Calculations on rhombohedral tin silicide (Sn₇Si) (space group R3m, #160) (+0.75% (112̄0) biaxial strain) with HSEsol yield a volume of 32.5 Å³ per atom.
With HISS, we obtain for monoclinic Cu₂NiSiS₃Te (space group Cm, #8) a volume of 19.7 Å³ per atom.
Calculations on Be2ZnCdSe4 (space group I-4) with LDA yield a volume of 20.0 Å³ per atom.
Calculations on monoclinic Cs₆B₂SO₅ (space group Pm, #6) with r2SCAN+D3(BJ) yield a volume of 32.1 Å³ per atom.
Calculations on trigonal tantalum niobium molybdenum carbide (Ta₃NbMo₂C₆) (space group P3m1, #156) with PBEsol yield a volume of 10.7 Å³ per atom.
With r2SCAN, we obtain for monoclinic Cd₆TeSe₅ (space group Cm, #8) a volume of 29.9 Å³ per atom.
Calculations on ZrPdIn (space group P63/mmc) with HSE06 yield a volume of 18.9 Å³ per atom.
With r2SCAN+SOC, we obtain for orthorhombic molybdenum carbide (Mo₄C₃) (space group Cmmm, #65) a volume of 11.2 Å³ per atom.
Measurements on PdSe2 (Pbca) find a volume of 21.20 Å³/atom (diffraction). With r2SCAN+rVV10, we obtain for 1T-palladium diselenide a volume of 19.9 Å³ per atom.
With SG4, we obtain for rhombohedral titanium tungsten vanadium carbide (Ti₄WV₃C₄) (space group R3m, #160) a volume of 11.9 Å³ per atom.
Calculations on GeSi2 (space group Imma) with PET-OMat-S (machine-learned potential) yield a volume of 21.4 Å³ per atom.
Calculations on monoclinic cadmium tin oxide (Cd₂Sn₃O₈) (space group C2/m, #12) (at 3 gigapascals) with r2SCAN yield a volume of 13.2 Å³ per atom.
With r2SCAN, we obtain for orthorhombic Y₄Se₃O₄ (space group Amm2, #38) a volume of 18.0 Å³ per atom.
With LDA, we obtain for tetragonal intermetallic Nb₂MoRu₄Ag (space group P4/mmm, #123) a volume of 14.8 Å³ per atom.
With r2SCAN, we obtain for tetragonal indium gallium aluminum antimonide (InGa₂AlSb₄) (space group I4̄, #82) (+2% strain applied along the [110] axis) a volume of 30.8 Å³ per atom.
Calculations on monoclinic Cd₄SnSiO₈ (space group P2/m, #10) with HISS yield a volume of 11.6 Å³ per atom.
With PBEsol, we obtain for hexagonal Sc₂GeS (space group P6₃/mmc, #194) a volume of 18.9 Å³ per atom.
Measurements on unstrained KNbO3 (Amm2) find a volume of 12.94 Å³/atom (diffraction). Calculations on orthorhombic potassium metaniobate (-0.8% (010) biaxial strain) with r2SCAN yield a volume of 12.9 Å³ per atom.
With rev-vdW-DF2, we obtain for orthorhombic barium silver hafnium selenide (BaAg₂HfSe₄) (space group I222, #23) a volume of 28.1 Å³ per atom.
Calculations on tetragonal Co₄GeSi (space group P4/mmm, #123) with HSE06 (remark: doubtful) yield a volume of 13.4 Å³ per atom.
With r2SCAN+D3(BJ), we obtain for LuHAt2 (space group P63/mmc) a volume of 27.3 Å³ per atom.
With MACE-MPA-0 (machine-learned potential), we obtain for orthorhombic intermetallic SrPdZn₂In (space group Imm2, #44) a volume of 22.5 Å³ per atom.
With SOGGA, we obtain for Ca6Mg2O (space group Fm-3m) a volume of 29.0 Å³ per atom.
Calculations on trigonal strontium lanthanum silver arsenide (SrLaAg₂As₂) (space group P3̄m1, #164) with r2SCAN yield a volume of 24.5 Å³ per atom.
With vdW-DF3-opt1, we obtain for Zr2GeAsTe2 (space group P-4m2) a volume of 21.7 Å³ per atom.
Calculations on monoclinic Ag₂CdGeSe₂Te₂ (space group C2, #5) (+0.5% strain applied along the [010] axis) with r2SCAN yield a volume of 29.2 Å³ per atom.
Calculations on orthorhombic HgCd₃S₂Se₂ (space group Pmm2, #25) with PBEsol yield a volume of 26.5 Å³ per atom.
Calculations on tetragonal intermetallic RuAl₂ (space group I4/mmm, #139) with HISS yield a volume of 13.5 Å³ per atom.
With HSE06, we obtain for rhombohedral HgZn₄S₂Se₃ (space group R3m, #160) a volume of 23.0 Å³ per atom.
Calculations on V6Pd2CuAu (space group Amm2) with SevenNet-0 (machine-learned potential) yield a volume of 13.9 Å³ per atom.
Calculations on cubic perovskite strontium ferrate(IV) (-1.5% (110) biaxial strain) with HSE06 yield a volume of 11.1 Å³ per atom.
Calculations on TaF4 (space group I4/mmm) (-3% biaxial strain in the (001) plane) with r2SCAN+rVV10+SOC yield a volume of 11.9 Å³ per atom.